compound; space group; functional; average volume per atom [Å3/atom]; measured
WS2; P-62c; HSE06+D3; 17.5; WS2 (R3m): volume = 17.74 Å³/atom (diffraction)
CoFe2TeSe2; No. 59; r²SCAN; 23.6; -